Simulation summary

formula	space group	system	method	calculated E_g^dir [eV]	expt.
rocksalt CaSe(110) surface	Fm-3m	6.3 Å thin film	HSE06	1.978	bulk CaSe (Fm-3m): smallest direct gap 4.9 eV